Computed values

HSE06@PBE run on 4H-S2Sn, two-dimensional crystal, thickness of 2 layers finished: electron affinity = 5.04 eV; vs measured: S2Sn (P-3m1): electron affinity 4.24 eV
PBEsol+D3(BJ) run on As2Cd2O7, slab cut parallel to the (110) plane, approx. thickness 11 Å, Se instead of the outermost O finished: electron affinity = 4.63 eV
revPBE+D3(BJ) run on BiSbSe3 (space group C2/m), two-dimensional crystal, 1 layer thick finished: electron affinity = 4.69 eV
HSE06 run on (100)-oriented Hg2S2TeZn surface (space group Imm2), 4.3 Å slab finished: electron affinity = 3.52 eV
PBE run on (11-20)-oriented ilmenite-type KO3Sb surface, 8.2 Å slab finished: electron affinity = 4.01 eV
HSE06@PBE run on (010)-oriented CdHgMgTe3 surface (space group Imm2), 9.2 Å slab finished: electron affinity = 3.74 eV
PBE run on BiLaOSe2, two-dimensional crystal finished: electron affinity = 4.40 eV
LDA run on (11-20)-oriented ClIK2 surface (space group R-3m), 9.1 Å slab finished: electron affinity = 1.91 eV
PBE run on (100)-oriented NbO4Sc surface (space group Pmn2_1), 8.5 Å slab finished: electron affinity = 3.21 eV
r2SCAN+D3(BJ) run on Sb2Se2Te (space group R-3m), two-dimensional crystal, 1 layer thick finished: electron affinity = 4.57 eV
HSE06@PBE run on SnO2 (space group P3121), (0001) surface, 8.3 Å film finished: electron affinity = 5.37 eV; vs measured: SnO2 (P42/mnm): electron affinity 4.8 eV
PBEsol run on (10-11)-oriented rhombohedral Al4C3 surface, 14.4 Å slab finished: electron affinity = 2.95 eV
TPSS run on (110)-oriented B1 HRb surface, 16.8 Å slab finished: electron affinity = 0.72 eV
PBEsol+D3 run on (010)-oriented CaF4Pb surface (space group P2_1/m), 5.6 Å slab finished: electron affinity = 1.54 eV
PBEsol run on AlSc4N5 (space group I4/m), (100) surface, 10.4 Å film finished: electron affinity = 3.22 eV
WC run on (0001)-oriented A-type O3Y2 surface, 17.7 Å slab finished: electron affinity = 2.08 eV; vs measured: O3Y2 (Ia-3): electron affinity 1.84 eV
PBEsol run on (100)-oriented Hg2MgSTe2 surface (space group Imm2), 6.7 Å slab finished: electron affinity = 4.42 eV
HSE06+D3(BJ) run on rhombohedral Sb2Se3 (space group R-3m), sheet, 3 layers finished: electron affinity = 4.90 eV; vs measured: Sb2Se3 (Pnma): electron affinity 4.15 eV
r²SCAN run on BrGe2N (space group Pmn2_1), two-dimensional crystal, thickness of 2 layers finished: electron affinity = 4.49 eV
HSE06@PBE run on Hf2SSe3 (space group C2/m), sheet, 2 layers finished: electron affinity = 4.73 eV
PBEsol run on (010)-oriented As2GaIn surface (space group Cm), 8.3 Å slab finished: electron affinity = 3.96 eV
PBE run on (001)-oriented AsCo2S2Sb surface (space group P2_1), 17.2 Å slab finished: electron affinity = 4.50 eV
rSCAN run on (11-20)-oriented AlGaNP surface (space group P3m1), 7.1 Å slab finished: electron affinity = 4.32 eV
HSE06@PBE run on (110)-oriented BCa3N3 surface (space group P4/mmm), 5.1 Å slab finished: electron affinity = 1.79 eV
PBEsol run on (010)-oriented AlNbO4 surface (space group Pbcn), 5.6 Å slab finished: electron affinity = 3.55 eV
revPBE+D3(BJ) run on wurtzite GaN (space group P63mc), (10-10) surface, 11.0 Å film finished: electron affinity = 3.62 eV; vs measured: electron affinity 4.06 eV ((10-10) face, scanning tunnelling spectroscopy in vacuum)
PBEsol run on (010)-oriented GaN2OP surface (space group Cm), 8.8 Å slab finished: electron affinity = 4.36 eV
PBE run on (010)-oriented Ga2InN3 surface (space group Cm), 10.0 Å slab finished: electron affinity = 4.45 eV
HSE06 run on (010)-oriented InN2Sc surface (space group C2/m), 8.1 Å slab finished: electron affinity = 4.06 eV
PBE+D3(BJ) run on (11-20)-oriented BIn2PSb2 surface (space group P3m1), 4.2 Å slab finished: electron affinity = 3.83 eV
PBEsol run on (010)-oriented O3SSr surface (space group P2_1/m), 13.1 Å slab finished: electron affinity = 2.02 eV
HSE06@PBE run on (11-20)-oriented CsF6Sb surface (space group R-3), 7.6 Å slab finished: electron affinity = 3.36 eV